Q: What does GFN1-xTB (tight binding) give for Ga3AlAs4 (P3m1)?
A: The lowest optical-branch frequency at the BZ center (negative for an imaginary mode) is 40.29 cm-1.

Q: What does HISS+SOC give for SrPdZn4 (F-43m) (on the lattice of SrPdAu4)?
A: The calculated band gap E_g is 0.00 eV.

Q: What does DFT-PBEsol give for Ga2Al2As3Bi (R3m)?
A: The C33 is 118.0 GPa, the C44 is 28.43 GPa, the Voigt-Reuss-Hill Poisson ratio ν_VRH is 0.280, the longitudinal wave velocity of the polycrystalline aggregate is 4.412 km s⁻¹, the transverse sound velocity v_t of the polycrystalline aggregate is 2.439 km s⁻¹ and the Debye temperature (elastic) is 277.4 K.

Q: What does DFT-PBEsol give for NaTlCaS2 (C2/m)?
A: The lowest optical-branch frequency at the BZ center (negative for an imaginary mode) is 19.06 cm-1, the mean clamped-ion dielectric constant is 6.236 and the polarization-averaged long-wavelength refractive index is 2.497.

Task: estimate the PET-OMat-S (machine-learned potential) result for InGa3Sb2As2 (R3m).
Answer: heat of formation -0.20 eV per atom

Task: estimate the DFT (r2SCAN) result for HfCoPt2 (P4/mmm).
Answer: near-Fermi-level density of states (DOS, window half-width ≈ 0.4 eV) 0.379 states/eV per atom, spin polarization near the Fermi level -56.29 % and highest spin magnetic moment among all atomic sites 1.309 μB

Task: estimate the EAM (force field) result for B2 CoFe (Pm-3m) (-3% isotropic strain within the (111) plane) (remark: without LO-TO splitting).
Answer: highest Γ-point phonon frequency 335 cm-1

Task: estimate the DFT (r2SCAN) result for KAlSi (potassium aluminum silicide) (P-6m2).
Answer: directionally averaged hole effective mass (harmonic mean) 0.449 mₑ

Task: estimate the DFT-PBEsol result for AlB5P5As (Pm).
Answer: near-Fermi-level density of states (DOS, window half-width ≈ 0.4 eV) 0.094 states/eV per atom, Voigt–Reuss–Hill shear modulus 96.55 GPa, VRH Young's modulus 234.7 GPa, Voigt-Reuss-Hill Poisson ratio ν_VRH 0.215, estimated Vickers hardness (empirical correlation) 14.58 GPa and longitudinal wave velocity of the polycrystalline aggregate 9.024 km s⁻¹

Task: estimate the DFT (r2SCAN) result for Mg4SeTe3 (I-42m) (+1.6% biaxial strain in the (001) plane).
Answer: relative change in the (001) interplanar spacing -2.209 %

Task: estimate the hybrid DFT (HSE06) result for L10 ZnPt.
Answer: cell volume per atom 14.3 Å3/atom
When it is measured, the volume is 14.40 Å³/atom (diffraction).

Q: What does r2SCANh give for CsRb2TaSe4 (I-42m) (on the lattice of CsRb2TaPo4)?
A: The calculated band gap E_g is 3.05 eV.

Task: estimate the DFT (r2SCAN) result for Hf4CN3 (Cmmm).
Answer: electron-phonon interaction constant lambda 0.593 and electron MFP at 300 K 7.017 nm

Task: estimate the DFT (LDA) result for Cs2TaOBr4Cl (I4mm).
Answer: energy of mixing ΔE_mix (reference states: Cs2TaOCl5 and Cs2TaOBr5, both in space group I4mm) 6.981 meV atom⁻¹

Q: What does SevenNet-0 (machine-learned potential) give for HfTiRu2 intermetallic (Fm-3m) (-1.2% isotropic strain within the (001) plane)?
A: The strain energy per atom is 2.701 meV atom⁻¹ and the ⟨σ_∥⟩ (tension positive) is -2.251 GPa.

Task: estimate the hybrid DFT (HSE06) result for YGaAlN3 (yttrium gallium aluminum nitride) (P63mc).
Answer: calculated E_g (direct) 3.327 eV

Q: What does DFT-PBEsol give for PtAu2Zn intermetallic (P4/mmm) (with the lattice vectors of NiAu2Zn) (remark: doubtful)?
A: The mean Fermi speed is 6.395 10⁵ m/s.

Task: estimate the rev-vdW-DF2 result for NiSn2Pb2 intermetallic (Immm) (remark: doubtful: it includes the strain energy of another functional's geometry).
Answer: energy of mixing ΔE_mix (reference states: NiSn4 and NiPb4, both in space group I4/mmm) -0.370 meV atom⁻¹

Task: estimate the BEEF-vdW result for Ti6CuSn2 (P-62m).
Answer: near-Fermi-level density of states (DOS, window half-width ≈ 0.2 eV) 1.154 states/eV per atom

Q: What does BEEF-vdW give for TiRu5 (Cmmm)?
A: The cell volume per atom is 14.3 Å3/atom.

Task: estimate the DFT-PBEsol result for Ca4NBiTe (Cmcm).
Answer: electron effective mass 0.27 mₑ

Q: What does hybrid DFT (HSE06) give for HgZn5S4Te2 (R3) (+4.5% shear, axes [11-20] and [0001])?
A: The calculated band gap E_g is 1.51 eV.

Task: estimate the hybrid DFT (HSE06) result for SnGeS4 (P-42c) (on the lattice of SnGeSe4).
Answer: calculated band gap E_g 2.25 eV

Task: estimate the hybrid DFT (HSE06) result for scheelite SrWO4 (I41/a).
Answer: calculated band gap E_g 5.48 eV

Task: estimate the DFT-PBEsol result for Ba2CaAl (P4/mmm) (remark: without LO-TO splitting).
Answer: highest Γ-point phonon frequency 176 cm-1

Q: What does MS-B86bl give for SrNiSi (P4/nmm)?
A: The heat of formation is -0.44 eV per atom.

Q: What does hybrid DFT (HSE06) give for NaAlTe2 (sodium aluminum telluride) (P-3m1)?
A: The calculated band gap E_g is 1.29 eV.

Q: What does DFT (r2SCAN) give for Rh2CuPb (Fm-3m) (remark: without LO-TO splitting)?
A: The highest Γ-point phonon frequency is 183 cm-1.

Task: estimate the DFT (r2SCAN) result for In (I4/mmm).
Answer: basal-plane ρλ 7.545 10⁻¹⁶ Ω m² and product of resistivity and electron mean free path along the c direction 7.115 10⁻¹⁶ Ω m²

Q: What does DFT (LDA) give for Na2RuBr6 (Fm-3m) (remark: doubtful: it includes the strain energy of another functional's geometry)?
A: The heat of formation is -1.02 eV per atom.

Task: estimate the DFT-PBEsol result for CdZn3Si2O8 (R-3m).
Answer: cell volume per atom 10.2 Å3/atom

Q: What does DFT-PBEsol give for SnGeSi6 (P-42m) (-2.4% isotropic strain within the (001) plane)?
A: The strain energy per atom is 11.70 meV atom⁻¹ and the ⟨σ_∥⟩ (tension positive) is -3.704 GPa.